Computed values

1. CoNi5 (space group P-62m), -2% biaxial strain in the (0001) plane: DFT (r2SCAN) V/N 10.3 Å3/atom
2. tetragonal Ni4Pt4Cu (space group I4/mmm, #139), -3% biaxial strain in the (110) plane: EAM (force field) V/N 12.2 Å3/atom
3. tetragonal LaAu2Si2 (space group P4/nmm, #129): DFT (r2SCAN) V/N 19.7 Å3/atom; vs expt.: LaAu2Si2 (I4/mmm): volume 19.15 Å³/atom (diffraction)
4. Mg2HgZnTe4 (space group P3m1): hybrid DFT (HSE06) V/N 33.0 Å3/atom